Simulation summary

| crystal | symmetry | system | functional | remark | result | experimental value |
|---|---|---|---|---|---|---|
| SrAgAs | P63/mmc | +2.4% uniaxial strain along [1-100] | PBE | doubtful: differences from other cells or methods may come from unequal k-meshes, smearings or other settings | lowest ω_opt(Γ) (< 0 if imaginary) 46.74 cm⁻¹ | - |
| LiAuTe | Fddd | - | PBEsol+D3 | doubtful: it includes the strain energy of another functional's geometry | ΔHf -0.4 eV/atom | - |
| In2GaAs3 | I-4m2 | - | MACE-MPA-0 (machine-learned potential) | - | volume per atom 28 Å^3/atom | - |
| Pb2SSe | Imma | - | PET-MAD-S 1.6 (machine-learned potential) | - | Voigt–Reuss–Hill shear modulus 24.67 GPa; Young's modulus (Voigt–Reuss–Hill average) 63.86 GPa; largest normal-mode wavenumber at the simulation cell's Brillouin-zone center 200.1 cm⁻¹; energy relative to the ordered Pmm2 structure -3.138 meV atom⁻¹; νH 0.294; longitudinal wave speed cL in a polycrystal 3.305 km/s | - |
| ScMn6Ge6 | P6/mmm | +1% [1-100] uniaxial strain | PET-OMat-S (machine-learned potential) | - | volume per atom 14 Å^3/atom | unstrained ScMn6Ge6 (P6/mmm): volume = 14.33 Å³/atom (diffraction) |
| NbSSe | - | sheet, +1% biaxial strain in its plane | PBEsol | without LO-TO splitting | highest Γ-point phonon frequency 365 cm⁻¹ | - |
| GaAl4P5 | Imm2 | +1% uniaxial strain along [010], other dimensions held | PBE+D3(BJ) | - | hole eff. mass (directional harmonic avg.) 0.321 m0 | - |
| ordered Sn0.2Ge0.4Si0.4 | R3m | - | PET-OMAD-S (machine-learned potential) | - | volume per atom 24 Å^3/atom | - |
| AgScO2 | P3m1 | - | PBE | doubtful: the cell is unstable against strain in DFT | Voigt–Reuss–Hill shear modulus 14.80 GPa; Young's modulus (Voigt–Reuss–Hill average) 41.93 GPa; C11 121.6 GPa; C12 81.68 GPa; C13 58.40 GPa; C33 119.5 GPa | - |
| CuTaRuCo5 | Pmm2 | - | PBEsol | - | calculated electronic band gap 0.0 eV | - |
| Fe3Pt | R-3m | - | LDA | - | ρ 12.33 g/cm3; ⟨dNN⟩ 2.500 angstrom; unit cell dimension a 8.142 angstrom; c 2.552 angstrom; ⟨d⟩ from the Pt site to its 8 NNs 2.513 angstrom | - |
| europous carbonate | R3m | - | PBE | - | ρ 5.328 g/cm3; ⟨dNN⟩ 1.551 angstrom; unit cell dimension a 5.147 angstrom; c 8.640 angstrom; ⟨d⟩ from the Eu site to its 9 NNs 2.684 angstrom | - |
| TiMoTe4 | P-6m2 | +1.2% (0001) biaxial strain | rVV10 | - | N(E) within ~0.2 eV of EF 0.314 states/eV per atom; strain energy 2.599 meV atom⁻¹; mean biaxial stress (tension positive) 1.319 GPa | - |
| CuP2SbSe6 | P-31c | +0.8% (11-20) biaxial strain | GLLB-SC | - | electron effective mass 0.19 m0 | - |
| hexagonal HfRuP | - | -1% (11-20) biaxial strain | PBEsol | - | out-of-plane strain normal to (11-20) 0.905 % | - |
| Fe4Co3Pt | Im-3m | - | PET-OMat-S (machine-learned potential) | without LO-TO splitting | highest Γ-point phonon frequency 290 cm⁻¹ | - |
| Ca8VGe2O14 | C2 | - | r2SCAN | - | largest local spin magnetic moment μ_spin 0.930 μB | - |
| WMoS2Se2 | Cm | (100)-plane biaxial strain: +1.5%, cell clamped out of plane | PBE+D3(BJ) | - | hole eff. mass (directional harmonic avg.) 0.716 m0; strain energy 6.357 meV atom⁻¹; mean biaxial stress (tension positive) 3.715 GPa | - |
| YOH | Fddd | - | MACE-MPA-0 (machine-learned potential) | - | Voigt–Reuss–Hill shear modulus 49.38 GPa; Young's modulus (Voigt–Reuss–Hill average) 128.2 GPa | - |
| MoCr2Ge6 | C222 | - | HSE03 | doubtful: the step to a band edge, which was taken from another method's bands, may not hold here | calculated electronic band gap 0.7 eV | - |
| Ag3Zn3Sn2 | Pm | +1% biaxial strain in the (010) plane, other dimensions held | PBEsol | - | N(E) within ~0.2 eV of EF 0.295 states/eV per atom; strain energy 1.623 meV atom⁻¹; mean biaxial stress (tension positive) 1.584 GPa | - |
| Mg2ZnCu3 | R-3m | - | PBE | - | volume per atom 15 Å^3/atom | - |
| LaInGa2S6 | P4/mmm | - | SevenNet-l3i5 (machine-learned potential) | doubtful: it relaxed to a cell whose proportions differ from the given one's by over 8% | volume per atom 22 Å^3/atom | - |
| InGaSSe | - | two-dimensional (2D) nanosheet, +1% in-plane biaxial strain | r2SCAN | - | strain energy 1.565 meV atom⁻¹; mean in-plane 2D stress (positive = tensile) 0.865 N/m | - |